Within PBE+D3(BJ), a two-dimensional structure of Fe$_2$SSe (#99) (3 layers) (remark: doubtful) is found to have a vacuum work function of 4.8 eV. The (100) surface plane of Ti$_2$GeSi$_3$ (#5) (6.4 Å film) was studied in PBE, where its vacuum work function equals 4.2 eV. F substituting for O in a sheet of Tl2O (1 in 12) was studied in LDA (remark: doubtful), where its vacuum work function equals 3.8 eV. The (11$\bar{2}$0) surface plane of GeC$_5$ (#156) (6.9 Å film) was studied in rev-vdW-DF2, where its vacuum work function equals 5.2 eV. Within PBEsol, the (111) surface of NiSi2 (Fm-3m) (9.3 Å film) is found to have a vacuum work function of 4.5 eV. In the lab, NiSi2 (Fm-3m) shows a work function of 5.03 eV. The (010) surface plane of WHfO$_4$ (#65) (10.5 Å film) was studied in LDA, where its vacuum work function equals 3.7 eV. Within PBE, a neutral tantalum vacancy in a sheet of TaAsBr (36-atom cell) (remark: doubtful) is found to have a vacuum work function of 4.2 eV. The (111) surface of Au (Im-3m) (16.2 Å film) was studied in PBE, where its vacuum work function equals 5.0 eV. In the lab, Au (Fm-3m) shows a work function of 5.3 eV (single crystal, (111) face). Within PBEsol, the (001) surface of PdTe2 (Pa-3) (9.8 Å film) is found to have a vacuum work function of 4.6 eV. Within PBE, the (010) surface plane of Al$_2$RuN$_3$ (#59) (6.2 Å film) is found to have a vacuum work function of 3.9 eV. Within r2SCAN, the (010) surface plane of NbTaAsP (#44) (8.5 Å film) is found to have a vacuum work function of 4.7 eV. Within PBE, the (110) surface plane of B2 AlCo (6.0 Å film) is found to have a vacuum work function of 5.0 eV. The (11$\bar{2}$0) surface plane of NbTaC$_2$ (#187) (7.6 Å film) was studied in PBEsol, where its vacuum work function equals 3.9 eV. The (10$\bar{1}$0) surface plane of hcp Pb (#194) (9.0 Å film) was studied in rev-vdW-DF2, where its vacuum work function equals 4.0 eV. As measured, Pb (Fm-3m) has a work function of 4.25 eV. The (010) surface plane of orthorhombic Mo$_2$C (9.1 Å film) was studied in PBE, where its vacuum work function equals 4.2 eV. Measurements on Mo2C (phase not stated) find a work function of 4.74 eV. The (010) surface of FeCo (Cmmm) (8.1 Å film) was studied in PBE, where its vacuum work function equals 4.9 eV. Within PBE, a two-dimensional structure of YCl (#166) (3 layers) is found to have a vacuum work function of 4.7 eV. Within LDA, the (11-20) surface of delafossite PdCoO2 (R-3m) (4.3 Å film) is found to have a vacuum work function of 5.1 eV. Experimentally, PdCoO2 (R-3m) has a work function of 7.8 eV (single crystal, (0001) face, scanning tunnelling microscopy). A (110) slab of Ru$_2$NbTi (about 9 Å thick, with Co for the outermost Ru) was studied in PBE, where its vacuum work function equals 4.1 eV. The (100) surface of La2Ni2In (P4/mbm) (3.8 Å film) was studied in PBEsol, where its vacuum work function equals 2.5 eV. Within vdW-DF2, a two-dimensional structure of HfSeTe (#156) (2 layers) (remark: doubtful) is found to have a vacuum work function of 5.0 eV. Within LDA, a two-dimensional structure of TiMnSe$_3$ (#160) (2 layers) (remark: not the ground state; doubtful) is found to have a vacuum work function of 5.1 eV. Within PBEsol, the (100) surface plane of C38-type AlMnGe (5.8 Å film) is found to have a vacuum work function of 4.6 eV. A two-dimensional structure of ReSTe (#160) (4 layers) was studied in PBE+D3(BJ) (remark: doubtful), where its vacuum work function equals 4.6 eV. Within r2SCAN, the (100) surface of Cr2Tl (I4/mmm) (6.1 Å film) (remark: doubtful) is found to have a vacuum work function of 4.4 eV. The (111) surface plane of alpha′-InAg$_3$ (#221) (9.6 Å film) was studied in PBEsol, where its vacuum work function equals 4.5 eV. Within LDA, a (111) slab of Cr (about 7 Å thick, with Mn for the outermost Cr) (remark: doubtful) is found to have a vacuum work function of 4.4 eV. Within PBEsol, the (100) surface of TaZrCu (I4mm) (7.2 Å film) is found to have a vacuum work function of 3.9 eV. Within RPBE, a (001) slab of MnS (about 12 Å thick) (remark: not the ground state) is found to have a vacuum work function of 3.8 eV. Within PW91, the (110) surface plane of rocksalt ZrC (#225) (6.6 Å film) is found to have a vacuum work function of 3.0 eV. When ZrC (Fm-3m) is measured, the work function is 3.8 eV. The (11$\bar{2}$0) surface plane of CuAl (#187) (4.1 Å film) was studied in LDA, where its vacuum work function equals 4.6 eV. A two-dimensional structure of 1T-TiSe$_2$ (4 layers) was studied in r2SCAN, where its vacuum work function equals 5.5 eV.